First-principles data

Calculations on SiC (P-6m2) with GFN1-xTB (tight binding) yield an elastic constant C44 of 94.71 GPa.
Calculations on trigonal C₃GeSi₃Sn (P3m1, no. 156) with MACE-MPA-0 (machine-learned potential) (remark: doubtful: it relaxed to a cell whose proportions differ from the given one's by over 8%) yield an elastic constant C44 of 38.98 GPa, a Poisson's ratio (Hill average) of 0.330, a longitudinal speed of sound in a polycrystal of 6.257 km/s, a transverse speed of sound in a polycrystal of 3.150 km/s and an elastic Debye temperature of 433.6 K.
Calculations on tetragonal Co₂FeMg (P4/mmm, no. 123) with MACE-MPA-0 (machine-learned potential) yield an elastic constant C44 of 93.26 GPa, a Poisson's ratio (Hill average) of 0.270, a longitudinal speed of sound in a polycrystal of 5.847 km/s, a transverse speed of sound in a polycrystal of 3.280 km/s and an elastic Debye temperature of 465.5 K.
Calculations on K4PtNiH4 (P4/mmm) with GGA-PBE yield an elastic constant C44 of 6.88 GPa.
Calculations on trigonal InN₂Sc (P3m1, no. 156) with PET-OMat-S (machine-learned potential) yield an elastic constant C44 of 48.79 GPa.
With PET-OMAD-S (machine-learned potential), we obtain for rhombohedral AlAuTe₂ (R3̄m, no. 166) an elastic constant C44 of 32.98 GPa, a Poisson's ratio (Hill average) of 0.362, a longitudinal speed of sound in a polycrystal of 3.658 km/s, a transverse speed of sound in a polycrystal of 1.702 km/s and an elastic Debye temperature of 199.2 K.
With PET-MAD-S 1.6 (machine-learned potential), we obtain for rhombohedral N₅Nb₃TaV (R3m, no. 160) an elastic constant C44 of 155.0 GPa, a Poisson's ratio (Hill average) of 0.344, a longitudinal speed of sound in a polycrystal of 6.272 km/s, a transverse speed of sound in a polycrystal of 3.057 km/s and an elastic Debye temperature of 468.8 K.
With MACE-MPA-0 (machine-learned potential), we obtain for AgNiCu2 (R-3m) an elastic constant C44 of 39.39 GPa, a Poisson's ratio (Hill average) of 0.340, a longitudinal speed of sound in a polycrystal of 4.466 km/s, a transverse speed of sound in a polycrystal of 2.197 km/s and an elastic Debye temperature of 309.5 K.
With GGA-PBE, we obtain for trigonal AlGaInSb₃ (P3m1, no. 156) (remark: doubtful) an elastic constant C44 of 21.82 GPa, a Poisson's ratio (Hill average) of 0.278, a Vickers hardness (empirical estimate) of 3.361 GPa, a longitudinal speed of sound in a polycrystal of 3.824 km/s, a transverse speed of sound in a polycrystal of 2.119 km/s and an elastic Debye temperature of 220.9 K.
Calculations on rhombohedral AlCrLa₂O₆ (R3̄, no. 148) with PET-OMat-S (machine-learned potential) yield an elastic constant C44 of 97.61 GPa.
Experiment gives Ru (P63/mmc) a longitudinal speed of sound of 6.53 km/s. Experiment gives Ru (hcp, P63/mmc) a Poisson's ratio of 0.25 (298 K, annealed) and a transverse speed of sound of 3740 m/s. Experiment gives Ru (hexagonal, P63/mmc) a Debye temperature of 600 K (approximate). With vdW-DF2, we obtain for face-centered cubic Ru an elastic constant C44 of 190.1 GPa, a Poisson's ratio (Hill average) of 0.244, a longitudinal speed of sound in a polycrystal of 6.208 km/s, a transverse speed of sound in a polycrystal of 3.613 km/s and an elastic Debye temperature of 483.4 K.
With GGA-PBEsol, we obtain for In3As2Sb (I-4m2) (remark: doubtful) an elastic constant C44 of 30.33 GPa, a Poisson's ratio (Hill average) of 0.306, a Vickers hardness (empirical estimate) of 3.401 GPa, a longitudinal speed of sound in a polycrystal of 3.787 km/s, a transverse speed of sound in a polycrystal of 2.001 km/s and an elastic Debye temperature of 213.6 K.
Calculations on hexagonal Ge₃Sn (P6̄m2, no. 187) with GFN1-xTB (tight binding) yield an elastic constant C44 of 24.58 GPa.
Calculations on hexagonal GeSn (P6₃mc, no. 186) with GGA-PBE yield an elastic constant C44 of 24.17 GPa.
Calculations on rhombohedral HfMo₄N₆Zr (R3, no. 146) with PET-OMat-S (machine-learned potential) yield an elastic constant C44 of 203.3 GPa.
With PET-OMAD-S (machine-learned potential), we obtain for Li3As (P63/mmc) (on the lattice of Li3Sb) an elastic constant C44 of 11.48 GPa, a Poisson's ratio (Hill average) of 0.137, a longitudinal speed of sound in a polycrystal of 4.038 km/s, a transverse speed of sound in a polycrystal of 2.619 km/s and an elastic Debye temperature of 319.2 K.
With EAM (force field), we obtain for tetragonal Cu₂Pb (I4/mmm, no. 139) an elastic constant C44 of 26.63 GPa, a Poisson's ratio (Hill average) of 0.378, a longitudinal speed of sound in a polycrystal of 3.321 km/s, a transverse speed of sound in a polycrystal of 1.472 km/s and an elastic Debye temperature of 189.3 K.
As measured, MgMnO3 (R-3) has an ordered moment of 2.527 μB (for Mn, 3 K, powder neutron diffraction). Calculations on ilmenite-type MgMnO₃ with GGA-PBE (remark: not the ground state) yield an elastic constant C44 of 80.26 GPa, a largest spin moment on one atom of 2.450 μB, a Poisson's ratio (Hill average) of 0.271, a longitudinal speed of sound in a polycrystal of 8.181 km/s, a transverse speed of sound in a polycrystal of 4.586 km/s and an elastic Debye temperature of 707.3 K.
With PET-OMAD-S (machine-learned potential), we obtain for rhombohedral As₂B₅P₃ (R3m, no. 160) an elastic constant C44 of 107.4 GPa, a Poisson's ratio (Hill average) of 0.182, a Vickers hardness (empirical estimate) of 18.09 GPa, a longitudinal speed of sound in a polycrystal of 8.794 km/s, a transverse speed of sound in a polycrystal of 5.484 km/s and an elastic Debye temperature of 777.8 K.
With r²SCAN, we obtain for La2SbF2Cl (P4mm) (remark: doubtful: the cell is unstable against strain in DFT) an elastic constant C44 of 8.26 GPa.
With SevenNet-0+D3(BJ) (machine-learned potential), we obtain for In4Sb3Bi (P-4m2) an elastic constant C44 of 13.38 GPa, a Poisson's ratio (Hill average) of 0.376, a longitudinal speed of sound in a polycrystal of 3.042 km/s, a transverse speed of sound in a polycrystal of 1.354 km/s and an elastic Debye temperature of 137.9 K.
Experimentally, Mo (Im-3m) has a C44 of 109 GPa (single crystal, 293 K). Calculations on Mo (Im-3m) with GGA-PBEsol yield an elastic constant C44 of 107.2 GPa.
Calculations on Hg6Sb3As (R-3m) with SevenNet-l3i5 (machine-learned potential) yield an elastic constant C44 of 3.58 GPa, a Poisson's ratio (Hill average) of 0.451, a longitudinal speed of sound in a polycrystal of 2.173 km/s, a transverse speed of sound in a polycrystal of 0.648 km/s and an elastic Debye temperature of 69.08 K.
With PET-OMat-S (machine-learned potential), we obtain for rhombohedral Bi₂FeO₆Ru (R3, no. 146) an elastic constant C44 of 36.35 GPa.
Calculations on tetragonal BiIO (P4/nmm, no. 129) with CHGNet 0.3.0+D3(BJ) (machine-learned potential) yield an elastic constant C44 of 7.01 GPa and a Poisson's ratio (Hill average) of 0.365.
With PET-OMat-S (machine-learned potential), we obtain for AgLi2N (P4/mmm) an elastic constant C44 of 15.32 GPa, a Poisson's ratio (Hill average) of 0.296, a longitudinal speed of sound in a polycrystal of 4.714 km/s, a transverse speed of sound in a polycrystal of 2.537 km/s and an elastic Debye temperature of 334.4 K.
In the lab, NZr (Fm-3m) shows a C44 of 138 GPa (rock salt), a Poisson's ratio of 0.25 and a Debye temperature of 515 K (calorimetric). Calculations on rock salt NZr with GGA-PBEsol yield an elastic constant C44 of 121.8 GPa, a Poisson's ratio (Hill average) of 0.253, a longitudinal speed of sound in a polycrystal of 8.079 km/s, a transverse speed of sound in a polycrystal of 4.649 km/s and an elastic Debye temperature of 675.4 K.
With rigid-ion Morse (force field), we obtain for trigonal MgNi₂O₃ (P3̄m1, no. 164) an elastic constant C44 of 109.0 GPa, a Poisson's ratio (Hill average) of 0.250, a longitudinal speed of sound in a polycrystal of 7.669 km/s, a transverse speed of sound in a polycrystal of 4.427 km/s and an elastic Debye temperature of 695.7 K.
With MACE-MPA-0 (machine-learned potential), we obtain for tetragonal N₂ScY (P4/mmm, no. 123) (on the lattice of ScInN2) an elastic constant C44 of 148.6 GPa.
Calculations on NaLiS2 (P63/mmc) with SevenNet-l3i5 (machine-learned potential) yield an elastic constant C44 of 7.81 GPa and a Poisson's ratio (Hill average) of 0.402.
Calculations on rhombohedral CoFe₂Ni₂ (R3̄m, no. 166) with EAM (force field) yield an elastic constant C44 of 47.63 GPa.
With PET-MAD-S 1.6 (machine-learned potential), we obtain for rhombohedral C₅MoNb₂Ta₂ (R3̄m, no. 166) an elastic constant C44 of 189.8 GPa, a Poisson's ratio (Hill average) of 0.288, a longitudinal speed of sound in a polycrystal of 6.394 km/s, a transverse speed of sound in a polycrystal of 3.489 km/s and an elastic Debye temperature of 520.1 K.